Simulation summary

Within HISS, ScIn3S6 [P21/m] is found to have a calculated direct band gap of 2.830 eV and a direction-averaged hole mass mh (harmonic mean) of 1.188 mₑ.
Within HSE, Ge1 Si1 Sn2(010) [Pm] (10.6-Å-thick slab passivated with hydrogen) is found to have a calculated direct band gap of 1.571 eV.
Within HSE, the (010) surface of BaMgS2 [Pmmn] (12.5 Å film) is found to have a calculated direct band gap of 3.033 eV.
Within r²SCAN, Mg1 O4 S1 [I41/amd] is found to have a calculated direct band gap of 6.746 eV.
Ba2 Se1 Te1(110) [P4/mmm] (6.8 Å thin film) was studied in HISS+SOC, where its calculated direct band gap equals 2.795 eV.
As2 Cd1 Na4(11-20) [R-3m] (10.2 Å thin film) was studied in HISS, where its calculated direct band gap equals 1.305 eV.
Within HSEsol, Ge3 Si2 Sn1(100) [C2/m] (17.2-Å-thick slab passivated with hydrogen) is found to have a calculated direct band gap of 1.092 eV.
Within HSE, Ag2 Br4 Hg1(101) [I-42m] (5.4 Å thin film) is found to have a calculated direct band gap of 3.173 eV.
Within r²SCAN, Ba2 S6 Th1(100) [P42/nmc] (8.2 Å thin film) is found to have a calculated direct band gap of 1.027 eV. Experiment gives bulk Ba2 S6 Th1 (P42/nmc) a band gap of 2.46 eV (optical measurement).
Cl4 Cu2 K1 Tl1 [I222] was studied in GGA-PBEsol, where its calculated direct band gap equals 2.785 eV.
A two-dimensional structure of Hf2 S4 Se2 Zr1 [Cm] (thickness 1 layer) was studied in MGGAC, where its calculated direct band gap equals 1.559 eV.
Within HSE, a thin film exposing the (100) face of H4 Ni1 Rb2 (approximately 9 Å thick, indexed in the ordered unit cell, with F on the outermost H sites) is found to have a calculated direct band gap of 3.511 eV.
Within r²SCAN, Ge1 Se4 Sn3(110) [P2/c] (10.5 Å thin film) is found to have a calculated direct band gap of 0.694 eV.
Within HISS, anti-Ruddlesden-Popper Na4OI2 is found to have a calculated direct band gap of 4.335 eV.
K2 Nb1 O4 Rb1(100) [I-42m] (11.8 Å thin film) was studied in HISS, where its calculated direct band gap equals 5.158 eV.
The (100) surface of CaTl2Br4 [C2/m] (18.3 Å film) was studied in HSE, where its calculated direct band gap equals 4.412 eV.
wolframite-type MgMoO4(110) (3.6 Å thin film) was studied in r2SCAN+rVV10, where its calculated direct band gap equals 4.036 eV. Measurements on MgMoO4 (C2/m) find an optical gap of 4.97 eV (the energy at which the edge's Urbach tails converge, from 100 to 500 K, by optical absorption, on a single crystal).
Within HSE, the (11-20) surface of CsMgTlCl6 [P312] (6.6 Å film) is found to have a calculated direct band gap of 3.319 eV.
Cd1 S2 Se3 Zn4(100) [Imm2] (7.9 Å thin film) was studied in HSE, where its calculated direct band gap equals 2.850 eV.
Ca1 Co1 H6 Na1 [F-43m] was studied in HSE, where its calculated direct band gap equals 4.498 eV.
Ag1 In1 S1 Te1(010) [Cc] (4.3 Å thin film) was studied in HSE, where its calculated direct band gap equals 2.665 eV.
Within HSE12, a thin film exposing the (001) face of Al1 N2 Sc1 (thickness ≈ 8 Å, indexed as {100} in the underlying cubic cell, In substituted for the outermost Sc) is found to have a calculated direct band gap of 2.386 eV.
Within GLLB-SC, Be1 S2 Zn1 [Pmn21] is found to have a calculated direct band gap of 4.702 eV.
A two-dimensional structure of Hf1 Te5 [Cm] (3 ML) was studied in r2SCAN+D3(BJ), where its calculated direct band gap equals 0.448 eV. Measurements on bulk Hf1 Te5 (Cmcm) find a band gap of 0.03 eV (single crystal, 185 K, ARPES).